Computed values

* SrGeO3 [Pm-3m]: r2SCAN meta-GGA atomic volume 11.0 Å³ per atom; vs experiment: SrGeO3 (C2/c): volume 15.91 Å³/atom (293 K, diffraction)
* ScPtTmO5 [P3m1, #156]: r2SCAN meta-GGA (remark: 4f levels left out) computed min. direct gap 1.96 eV